Computed values

Formula	Symmetry	Method	Remark	Bulk elastic modulus [GPa]	experiment
AgIn5S8	P-42m	PET-MAD-S 1.6 (machine-learned potential)	-	32	-
AuCu3	Pmmm	PBEsol	-	169	AuCu3 (Pm-3m): bulk modulus = 152 GPa
Fe10 Hf1 Ti1	C2/m, no. 12	PBEsol	doubtful: it relaxed to a cell whose proportions differ from the given one's by over 8%	202	-
Ba2 Cu1 Hg1	R3m, no. 160	PBEsol	-	16	-
Ag1 Cu1 Ga2 S2 Te2	C2, no. 5	HISS	-	58	-
Ge1 Mg2 Si1 Sr2	Pmc2₁, no. 26	PET-OMAD-S (machine-learned potential)	-	42	-
Ba3SSe2	Immm	PBEsol+D3(BJ)	-	47	-
ZrSn3O8	Immm	PBEsol	-	194	-
Al3 Ge1 Sr2	Pmm2, no. 25	PBEsol	-	47	-
Ga2 In1 N6 Sc3	Pmmm, no. 47	PET-MAD-S 1.6 (machine-learned potential)	-	204	-
Cd2 Mg3 Te6 Zn1	P4̄m2, no. 115	PET-OMat-S (machine-learned potential)	-	36	-
Ag1 Pd4 Sr1	F4̄3m, no. 216	PBEsol	-	120	-
Al1 Sn1 Ta1	Imma, no. 74	WC	-	98	-
K2NiF4-type Ca2SiO4	I4/mmm	PBEsol	-	167	Ca2SiO4 (P21/c): bulk modulus = 103 GPa (powder)
Ca1 Hg1 O2	P6₃/mmc, no. 194	PBEsol	-	75	-
K2 Sn1 Te4 Zn1	I4̄2m, no. 121	PBEsol	-	20	-
Al1 Ti3 Zn2	Cmmm, no. 65	MACE-MPA-0 (machine-learned potential)	-	122	-
As2 Ba1 Mg2 Sb2 Sr3	Cm, no. 8	MACE-MPA-0 (machine-learned potential)	-	33	-
As3 Ga2 In5 P4	R3m, no. 160	PET-MAD-S 1.6 (machine-learned potential)	-	63	-
C4 Ge3 Ti1	P3m1, no. 156	PBEsol	-	178	-
Cs1 K3 Se4 Zn2	Cm, no. 8	PBEsol	-	22	-
Ta4 Ti1	R3̄m, no. 166	PBEsol	-	188	-
F6 K1 Na1 Sn1	P312, no. 149	HSE06	-	22	-
F6 Sn1 Sr1	R3̄, no. 148	r2SCAN	-	3	-